DFT results

Formula & Space group & Case & Functional & Result & experiment \\
\hline
disilver tungstate & Fd$\bar{3}$m & - & DFT (PBEsol) & E$_{form}$ -1.21 eV/atom & Ag2WO4 (phase not stated): formation enthalpy = -965.71 kJ/mol \\
Mo$_2$W$_2$Se$_7$Te & Cm & (100)-plane biaxial strain: +1.5% & rVV10 & calculated smallest valence-to-conduction band gap at the same k-point 0.993 eV & - \\
MoW$_2$O$_9$ & Cmmm & - & PW91 & E$_{form}$ -2.20 eV/atom & - \\
C54-titanium disilicide & - & - & DFT (PBEsol) & average volume per atom 13.8 Å3/atom & volume = 14.14 Å³/atom (diffraction) \\
FeTiO$_3$ & R3c & with the lattice vectors of ScFeO$_3$ & WC & magnetization M 0.80 μB/atom & - \\
MoTaHfC$_3$ & P3m1 & sheared by +1.5% between the [1$\bar{1}$00] and [11$\bar{2}$0] axes & r2SCAN meta-GGA & average DOS within approximately ±0.2 eV of the Fermi level 0.387 states/eV per atom; E(ε) − E(0) 1.622 meV atom⁻¹; stress in shear 3.040 GPa & - \\
PtNiSi2 & Pmn21 & +4.5% biaxial strain in the (010) plane, other dimensions held & DFT (PBEsol) & mean NN distance 2.401 Å; shortest Si nearest-neighbour distance 2.385 Å; longest Si–neighbour distance in the first coordination sphere 2.874 Å & - \\
BaCaHf2O6 & P4/mmm & at 3 GPa & PBE0 & calculated VBM–CBM gap 5.88 eV & - \\